## Li3NbO4 (trilithium niobate) (space group No. 121)
HSE06 hybrid DFT results
remark: without LO-TO splitting
highest Γ-point phonon frequency: 837 1/cm

## B2 AuMg (space group Pm-3m)
PET-MAD-S 1.6 (machine-learned potential) results
atomic volume: 17.6 Å3/atom
measured: volume = 17.48 Å³/atom (diffraction)

## Zr2VSi2 (space group P4/mbm)
SevenNet-0 (machine-learned potential) results
atomic volume: 17.2 Å3/atom

## ordered Hg0.5Zn0.5Se (space group No. 122), under 4.5 GPa pressure
r2SCAN meta-GGA results
softest optical mode frequency at q = 0 (negative if unstable): 18.87 1/cm

## Cl5 F3 Ni2 (space group No. 8)
HSE06 hybrid DFT results
remark: not the ground state; doubtful
total magnetic moment per atom: 0.20 Bohr magnetons per atom

## MgGeO3 (magnesium metagermanate) (space group No. 11)
r2SCAN+D3(BJ) results
average electron effective mass: 0.39 m₀

## Rb3RhH6 (space group Fm-3m)
DFT (PBEsol) results
atomic volume: 16.0 Å3/atom

## Hg1 I1 O2 Sb1 (space group No. 11)
r2SCAN+D3(BJ) results
atomic volume: 23.2 Å3/atom